Simulation summary

* (0 1 0)-oriented monoclinic InAl3As4 surface in Cm, thickness t = 6.1 Å: PBE (remark: doubtful: it includes the strain energy of another functional's geometry) surface formation energy 0.67 J/m^2
* monoclinic Na3BN2 in P2_1/c: r2SCAN a-axis lattice constant 5.673 Å, unit-cell edge length b 7.879 Å, length of lattice vector c 7.808 Å [measured: a = 5.724, b = 7.944, c = 7.893 Å (X-ray powder diffraction, on the paper's own axes)]
* (1 0 0)-oriented monoclinic Ag2CeYSe4 surface in C2/m, thickness t = 12.3 Å: PET-OMat-S (machine-learned potential) surface formation energy 0.11 J/m^2
* wurtzite-derived MgGeN2: MACE-MPA-0 (machine-learned potential) ΔHf -0.65 eV atom⁻¹
* Zr3Sn in Fm-3m, neutral Sn vacancy, 32-atom cell: PBEsol mean outward displacement of first-shell atoms from the defect site -0.194 Å, largest displacement of a host atom 0.194 Å
* SnO2 in P3221, (0001) surface, 8.3 Å film: LDA calculated smallest direct gap 1.932 eV [measured: bulk SnO2 (P42/mnm): band gap = 3.6 eV (bulk)]
* (1 0 0)-oriented orthorhombic VTiO4 surface in Cmmm, thickness t = 13.0 Å: PET-OMat-S (machine-learned potential) surface formation energy 0.28 J/m^2
* 3C-GaP, neutral Ga-site vacancy, P-rich limit, 32-atom supercell: r2SCAN+D3(BJ)-ATM (remark: doubtful: it includes the strain energy of another functional's geometry) energy of formation 3.86 eV
* (0 1 0)-oriented M'-YTaO4 surface, thickness t = 10.8 Å: PBEsol VBM depth below vacuum 7.62 eV
* orthorhombic TiCu2 in Cmcm: LDA V/N 12.5 Å³ per atom
* monoclinic TaNb3P4 in C2: PBE ΔHf -1.02 eV atom⁻¹
* rutile-type RuO2, Ga incorporated on the Ru sublattice, 1 of 8 replaced: PBE DOS within ~0.4 eV of EF 0.640 states/eV per atom
* 2H-WTe2, 2D sheet, 1L: rev-vdW-DF2 VBM depth below vacuum 4.91 eV
* orthorhombic Fe3Pt4Ni5 in Pmmm: r2SCAN a-axis lattice constant 3.646 Å, unit-cell edge length b 3.734 Å, length of lattice vector c 11.19 Å
* trigonal InGaSeTe in P3m1, I incorporated on the Te sublattice (next to 3 Ga), 1 of 8 replaced: PBE+D3(BJ) a-axis lattice constant 4.064 Å, length of lattice vector c 16.79 Å, mean dopant–neighbour distance over the 3 closest atoms 2.836 Å, volume change per atom 0.194 %
* fcc Ir: PBE Poisson's ratio (Voigt–Reuss–Hill average) 0.239, polycrystalline P-wave velocity 5.420 km/s, isotropic aggregate VS 3.172 km/s, Debye temperature ΘD from the average sound velocity 429.3 K [measured: Poisson's ratio = 0.26 (fcc, 298 K, annealed), longitudinal speed of sound = 5.416 km/s (cubic, 0 K), transverse speed of sound = 3042 m/s (polycrystal, 293 K), Debye temperature = 425 K (fcc, 0 K)]